Relaxed structures from a DFT study of InP (F-43m) with Sb on 3.12% of the P sites (6.1×10²⁰ cm⁻³); periodic array of neutral dopants, at the undoped r2SCAN+rVV10 lattice

They can include metastable forms, forms that only their symmetry keeps from distorting, and reference structures, such as a clean host or a free molecule. Many lattices were held, and may come from another functional.

A doped cell (32 In, 31 P and 1 Sb atoms), relaxed in r2SCAN on the undoped crystal's lattice:
64
Lattice="11.7714 0 0 0 11.7714 0 0 0 11.7714" pbc="T T T"
In 0.002 0.002 0.003
In 2.944 2.943 0.002
In 8.815 2.951 0.014
In 5.888 5.887 -0.001
In 11.767 5.906 0.018
In 2.951 8.814 0.015
In 8.829 8.829 0
In 5.906 11.767 0.018
P 1.473 1.473 1.471
P 7.363 1.472 1.468
P 4.418 4.418 1.468
P 10.3 4.418 1.472
P 1.474 7.362 1.469
P 7.359 7.358 1.471
P 4.418 10.3 1.473
P 10.299 10.299 1.468
In 2.943 0.003 2.94
In 0.003 2.944 2.939
In 5.909 2.95 2.92
In 2.949 5.907 2.922
In 8.831 5.888 2.942
In 5.888 8.83 2.942
In 11.768 8.814 2.924
In 8.814 11.767 2.925
P 4.454 1.471 4.375
P 10.267 1.476 4.379
P 7.361 4.418 4.411
P 1.471 4.452 4.377
P 4.417 7.361 4.411
P 10.301 7.358 4.41
P 1.475 10.268 4.38
P 7.357 10.301 4.411
In 3.059 3.057 5.773
In 11.666 11.669 5.78
In 5.89 0.003 5.886
In 8.827 2.944 5.885
In 0.002 5.891 5.885
In 5.908 5.909 5.879
In 2.943 8.827 5.886
In 8.815 8.815 5.878
Sb 1.48 1.478 7.352
P 7.359 1.473 7.356
P 4.455 4.455 7.36
P 10.267 4.451 7.353
P 1.473 7.359 7.356
P 7.363 7.361 7.357
P 4.451 10.266 7.354
P 10.268 10.268 7.36
In 8.827 0.002 8.827
In 5.891 2.942 8.827
In 2.943 5.891 8.827
In 8.814 5.905 8.833
In 0.002 8.826 8.827
In 5.906 8.812 8.833
In 11.668 3.052 8.933
In 3.051 11.665 8.935
P 4.451 1.474 10.335
P 10.269 1.47 10.332
P 7.358 4.418 10.3
P 1.476 4.452 10.335
P 4.419 7.357 10.301
P 10.299 7.361 10.302
P 1.469 10.267 10.333
P 7.361 10.3 10.301
